Computed values

When ordered ScRh2Zn0.5Cd0.5 (P4/mmm, #123) is calculated with r²SCAN, the lattice constant a is 4.456 Å, the lattice constant c is 6.295 Å, the density is 9.023 g/cm³, the mean distance to the nearest neighbour is 2.707 Å and the mean distance from Cd to its 8 nearest neighbours is 2.773 Å.
We ran HSE06 on the (110) surface of BaLa2Zn3 (P4/mmm) (10.7 Å film) and found that its work function is 2.78 eV.
When Sn_{Hf} (15-fold site) in Hf3Se (Cmcm, #63) (substituted fraction x = 1/18) is calculated with optB88-vdW, the density of states within about 0.4 eV of the Fermi level is 0.663 states/eV per atom.
We ran PBEsol on ordered In0.8Ga0.2P0.6Sb0.4 (Imm2, #44) and found that its volume is 27.7 Å³ per atom.
When the (10-10) surface of SnAs (P63/mmc) (3.4 Å film) is calculated with PBEsol+D3(BJ), the density of states within about 0.2 eV of the Fermi level is 0.579 states/eV per atom.
When Se_{i}^0 in Cd2HgSe3 (Cm, #8) (30-atom host supercell) is calculated with DD-r²SCANH, the computed widest gap near the Fermi level is 1.125 eV and the computed gap between filled and empty levels is 1.125 eV.
When ordered SrAg2Sn0.5Ge1.5 (P-4m2, #115) is calculated with PBEsol, the density of states within about 0.4 eV of the Fermi level is 0.408 states/eV per atom.
When a neutral Hf vacancy in Ba2HfMoO6 (Fm-3m) (40-atom cell) is calculated with HSE06 (remark: doubtful), the net spin moment of the cell is 2 μB and the largest spin moment on one atom is 0.815 μB.
When ordered PbSe0.625S0.125Te0.25 (F222, #22) is calculated with HSE06 (remark: doubtful: the cell's symmetry or starting geometry may have kept it from a lower structure), the energy of mixing from Pb4Se3Te and Pb4S3Te in the Fmmm structure is 3.392 meV/atom.
We ran HISS on the (11-20) CsMnBiCl6 surface (P312, #149) (3.4 Å thick) (remark: doubtful: it includes the strain energy of another functional's geometry) and found that its surface energy is 0.17 J/m².
When tribarium silicate (Ba3SiO5) (I4/mcm, #140) is calculated with HSE06, the lattice constant a is 7.302 Å and the lattice constant c is 11.25 Å. In experiments on it, a = 7.302, c = 11.218 Å (diffraction).
We ran LDA on Sn_{Al} (site 1 of 2) in Ga3Al4P7 (Imm2, #44) (substituted fraction x = 1/8) (remark: doubtful: it includes the strain energy of another functional's geometry) and found that its substitution energy is 2.01 eV.
When the (11-20) YbAl2Si2 surface (P-3m1, #164) (8.3 Å thick) is calculated with HSE06, the ionization potential is 3.92 eV.
When a (010) slab of cobalt sulfarsenide (CoAsS) (Pmn21, #31) (13.6 Å thick) is calculated with r²SCAN, the surface energy is 1.87 J/m².
When S_{Sb} in BaZn2Sb2 (I4/mmm, #139) (substituted fraction x = 1/10) is calculated with r²SCAN, the substitution energy is -0.80 eV.
When a sheet of In3SeF7 (P3m1) (1 layer) is calculated with HSE06+BSE, the binding energy of the lowest direct exciton is 2.250 eV and the energy of the lowest bright exciton is 2.083 eV.